Computed values

At the HSE level, a Mn_W center in hexagonal WO₃ (P6/mmm, hexagonal) (Mn doping level: 11.1%) (remark: doubtful: the cell isn't fully relaxed) shows a calculated widest gap near the Fermi level of 0.900 eV, a calculated gap between filled and empty levels of 0.760 eV, a net spin moment of the cell of 5 μB and a largest spin moment on one atom of 2.555 μB. In the lab, WO3 (P6/mmm) shows a band gap of 2.81 eV (nanostructure, UV-vis diffuse reflectance).

According to HSE, a Mo_Si center in thortveitite-type Y₂Si₂O₇ (sublattice concentration 1/6) has a calculated widest gap near the Fermi level of 3.251 eV, a calculated gap between filled and empty levels of 3.251 eV, a net spin moment of the cell of 2 μB and a largest spin moment on one atom of 1.096 μB.

According to HSE, a H_O center (next to 2 V) in cubic HfV₂O₇ (Pa3̄, cubic) (sublattice concentration 1/28) has a calculated widest gap near the Fermi level of 2.478 eV, a calculated gap between filled and empty levels of 1.583 eV, a net spin moment of the cell of 1 μB and a largest spin moment on one atom of 0.418 μB.

According to BEEF-vdW, a Cu_Ni center in Ni2 O4 Si1 (Fd3̄m, cubic) (sublattice concentration 1/8) (remark: doubtful) has a calculated widest gap near the Fermi level of 0.461 eV.